Simulation summary

NaGeSb [P63mc]; r2SCAN; volume per atom 27.9 A^3/atom
AgCuSrSiSSe₃ [P1]; M11-L (remark: doubtful); me* 0.28 m_e
gallium nitride [R3m]; PBEsol; frequency of the lowest Γ-point optical mode (negative values denote imaginary frequencies) 87.02 cm⁻¹; average high-frequency dielectric constant 5.977; orientationally averaged refractive index in the long-wavelength limit 2.445; extraordinary minus ordinary refractive index 0.016; vs experiment: GaN (wurtzite, P63mc): electronic permittivity = 5.4, refractive index = 2.35 (at 1000 nm)
ordered Mg₀.₇₅Zn₀.₂₅O [Pm3̄m], biaxially strained by +1% in the (001) plane; PET-MAD-S 1.6 (machine-learned potential); ΔE vs. the undeformed cell 1.792 meV atom⁻¹; average in-plane normal stress (+ tensile, − compressive) 2.966 GPa
Ca₃GeO [Imma]; PBEsol (remark: doubtful: the gap is so narrow that the bands may be crossed or inverted); computed VBM–CBM gap 0.03 eV; vs experiment: band gap = 0.8 eV (powder, diffuse reflectance)
MoW3S12 [P4]; PBEsol+DMFT; max. long-lived d moment (PM state) 0.010 μ_B; largest unscreened (instantaneous) d-shell local moment 1.653 μ_B
K2Ag2TiSe4 [C222]; r2SCAN; formation energy -1.07 eV per atom
ZnCs₂F₅ [P4/mmm], biaxially strained by -1% in the (001) plane; PBEsol (remark: doubtful: the average over energy may be far from the value at the Fermi level itself, and can even change the other way); density of states within about 0.2 eV of the Fermi energy 0.862 states/eV per atom
W₂SrBaO₈ [I4̄m2]; HSE06; frequency of the lowest Γ-point optical mode (negative values denote imaginary frequencies) 62.68 cm⁻¹
AlGa₂B₂N₅ [Cm]; HSE06; computed VBM–CBM gap 3.81 eV
Al₄Ga₃P₆Sb [R3m]; HSEsol+SOC (remark: doubtful: the gap is so narrow that the bands may be crossed or inverted); computed direct gap Eg,dir 0.444 eV
CdPbS₂ [R3̄m]; r2SCAN (remark: without LO-TO splitting); ω_max(Γ) 257 cm⁻¹
Ag₄Hf₄ScY₃ [Cm]; AM05; density of states within about 0.4 eV of the Fermi energy 0.870 states/eV per atom
Mg2ScPd2 [C2/m], +1.6% uniaxial strain along [001]; PBEsol (remark: without LO-TO splitting); ω_max(Γ) 283 cm⁻¹
AlGaZn₂Ca [Imm2]; PBEsol; electron-phonon resistivity at 300 K 11.8 μΩ cm
Be₄Li₂NaKP₄ [C2/m]; r2SCAN; volume per atom 16.5 A^3/atom
half-Heusler PtTiGe [F4̄3m], +2% strain along [001], no Poisson relaxation; WC; computed VBM–CBM gap 0.82 eV
Pb₃SeTe₂ [C2/c]; MS1; computed VBM–CBM gap 0.67 eV
Zn₄Be₂S₂Te₃Se [C2]; PET-MAD-S 1.6 (machine-learned potential); G_Hill 34.53 GPa; VRH-averaged elastic modulus E 87.23 GPa; largest normal-mode wavenumber at the simulation cell's Brillouin-zone center 497.5 cm⁻¹; alloy formation enthalpy from the Imm2 parent compounds BeZn₂SSe₂ and BeZn₂STe₂ 6.756 meV atom⁻¹; Poisson's ratio (Voigt–Reuss–Hill average) 0.263; polycrystalline longitudinal elastic wave velocity vl 4.644 km s⁻¹
TiMoCN [P-3m1]; HSE12; density of states within about 0.2 eV of the Fermi energy 0.370 states/eV per atom
chalcopyrite zinc germanium nitride; N12 (remark: without LO-TO splitting); ω_max(Γ) 757 cm⁻¹; vs experiment: ZnGeN2 (Pna21): highest zone-centre phonon = 785.9 cm⁻¹ (single crystal, polarized micro-Raman)
B3GaN4 [P3m1]; LAK; computed direct gap Eg,dir 3.873 eV
GaCuAu₄As [P4/mmm]; HSE06 (remark: doubtful: it relaxed to a cell whose proportions differ from the given one's by over 8%); volume per atom 17.7 A^3/atom
IrNaK₂H₆ [Fm3̄m], biaxially strained by -0.8% in the (110) plane; PET-MAD-S 1.6 (machine-learned potential); volume per atom 12.9 A^3/atom